{"formula": "BaCaGa4O8", "sg": "Imm2", "xc": "r2SCAN meta-GGA", "electronic band gap at 300 K from the r2SCAN meta-GGA [eV]": 3.14}
{"formula": "cubic double perovskite Ba2ZnWO6", "xc": "r2SCAN meta-GGA", "electronic band gap at 300 K from the r2SCAN meta-GGA [eV]": 2.88}
{"formula": "Sc2Se3", "sg": "#70", "xc": "r2SCAN meta-GGA", "electronic band gap at 300 K from the r2SCAN meta-GGA [eV]": 0.94, "experiment": "band gap 2.13 eV"}
{"formula": "rutile MgF2", "sg": "P42/mnm", "xc": "r2SCAN meta-GGA", "electronic band gap at 300 K from the r2SCAN meta-GGA [eV]": 7.00, "experiment": "band gap 12.4 eV (reflectance)"}